| Compound | Symmetry | System | Functional | Result | lab value |
|---|---|---|---|---|---|
| C15 LaRh2 | - | - | revTPSS | magnetic moment per atom 0.0 Bohr magnetons per atom | - |
| F2S3SnSr2 | Pnma | at the r²SCAN equilibrium geometry | DD-RSH-CAM with spin-orbit coupling | theoretical band-gap energy 4.1 eV | F2S3SnSr2 (orthorhombic): band gap = 3.06 eV |
| tetragonal CuF3K | I4/mcm | - | DFT-HSE06 | volume 14 Å3/atom | volume = 13.49 Å³/atom (diffraction) |
| hexagonal B2Hf | - | - | vdW-DF-cx | volume 10 Å3/atom | volume = 9.90 Å³/atom (diffraction) |